DFT results

formula; space group; case; theory; remark; result; experiment
La2O3; R-3c; (0001) surface, 7.7 Å film; PBEsol+D3(BJ); doubtful: the pseudopotential, basis or grid may have caused an error; calculated smallest direct gap 3.186 eV; La2O3 (C-form, Ia-3): optical gap 5.6 eV (film, onset of strong absorption, UV absorption edge)
indium gallium aluminum antimonide (InGaAl3Sb5); #44; (010) facet, thickness t = 4.4 Å; hybrid DFT (HSE06); -; calculated smallest direct gap 1.631 eV; -
Li3BrI2; #44; (100) facet, thickness t = 10.9 Å; optB86b-vdW; -; calculated smallest direct gap 4.359 eV; -
Ba2HfO4; I4/mmm; -; PBE0@PBE; -; calculated smallest direct gap 5.947 eV; -
Al5NP3As; #44; (010) facet, thickness t = 5.7 Å; hybrid DFT (HSE06); -; calculated smallest direct gap 0.738 eV; -
mercury zinc telluride (HgZnTe2); #122; (110) facet, thickness t = 6.7 Å; DFT (r2SCAN); -; calculated smallest direct gap 1.542 eV; -
HgTl2GeTe4; #121; (100) facet, thickness t = 8.3 Å; hybrid DFT (HSE06); -; calculated smallest direct gap 1.685 eV; -
MgRbSbBr6; #149; (11-20) facet, thickness t = 7.1 Å; hybrid DFT (HSE06); -; calculated smallest direct gap 4.206 eV; -
InAl2P2As; Cm; (010) surface, 10.0 Å film; DFT (PBEsol); -; calculated smallest direct gap 1.285 eV; -
Zn2Cd2S3Te; #160; (11-20) facet, thickness t = 6.1 Å; N12-SX; -; calculated smallest direct gap 2.748 eV; -
ZnP2; Pna21; (100) surface, 13.8 Å film; PBEsol+D3(BJ); -; calculated smallest direct gap 1.609 eV; bulk ZnP2 (P41212): smallest direct gap 2.46 eV (optical spectra)
barium palladium chloride (BaPdCl4); #60; (010) facet, thickness t = 18.6 Å; HISS; -; calculated smallest direct gap 3.994 eV; -
BeCd3Te4; I-42m; (100) surface, 9.4 Å film; HSEsol; -; calculated smallest direct gap 1.367 eV; -
magnesium tin nitride (MgSnN2); -; (100)-oriented film, ~9 Å thick ({10-10} of the parent hexagonal lattice); DFT (PBEsol); -; calculated smallest direct gap 0.409 eV; -
Al4InAs3Sb2; #44; (010) facet, thickness t = 6.3 Å; HSE12s; -; calculated smallest direct gap 0.815 eV; -
beta-TeI; -; two-dimensional structure, 2 monolayers; vdW-DF3-opt1; -; calculated smallest direct gap 0.907 eV; bulk TeI (α, P-1): optical gap 1.0 eV (powder, diffuse reflectance)
BaMgBiH; P4/nmm; (100) surface, 7.1 Å film; r2SCAN+D3(BJ); -; calculated smallest direct gap 1.133 eV; -
Cs2PoCl2Br4; #139; (101) facet, thickness t = 6.3 Å; hybrid DFT (HSE06); -; calculated smallest direct gap 3.993 eV; -
Cd2STe; #160; (11-20) facet, thickness t = 6.5 Å; hybrid DFT (HSE06); -; calculated smallest direct gap 2.357 eV; -
orthorhombic SiAs2; -; two-dimensional structure, 3 monolayers; HISS; -; calculated smallest direct gap 2.111 eV; -
Ti-Ru-Co-Al compound TiRuCoAl; #216; -; hybrid DFT (HSE06); -; calculated smallest direct gap 0.799 eV; -
CsHO; #62; (010) facet, thickness t = 8.6 Å; HISS; -; calculated smallest direct gap 4.259 eV; -
Ra2TeH2; #139; (101) facet, thickness t = 8.5 Å; hybrid DFT (HSE06); -; calculated smallest direct gap 2.410 eV; -
rubidium sodium magnesium oxide (RbNaMgO2); #15; (001) facet, thickness t = 6.9 Å; hybrid DFT (HSE06); -; calculated smallest direct gap 2.793 eV; -
LiScI4; C2/m; sheet, 2 layers; HSE06+D3; -; calculated smallest direct gap 2.639 eV; -
calcium aluminum selenide (CaAl2Se4); #97; (100) facet, thickness t = 11.2 Å; GW (G₀W₀@r2SCAN); -; calculated smallest direct gap 4.696 eV; -
GeTe; P3m1; sheet, 2 layers; optB86b-vdW; -; calculated smallest direct gap 1.433 eV; -
BiSbTe3; #31; two-dimensional structure, 2 monolayers; HISS; -; "calculated smallest direct gap 1.363 eV; hole mass (harmonic mean over directions) 0.639 m_e"; -
potassium copper hydride (KCuH2); #12; -; GW (G₀W₀@PBEsol); -; calculated smallest direct gap 2.666 eV; -
BaMgF4; -; (010) film, about 7 Å thick, with Cl for the outermost F; hybrid DFT (HSE06); -; calculated smallest direct gap 4.399 eV; -
Sn2S3Te; #26; -; HSE06+D3(BJ); doubtful; calculated smallest direct gap 0.309 eV; -
BaZrO3; R-3c; (11-20) surface, 8.9 Å film; DFT (PBEsol); -; calculated smallest direct gap 3.670 eV; bulk BaZrO3 (cubic perovskite, Pm-3m): smallest direct gap 5.3 eV (Gamma-Gamma)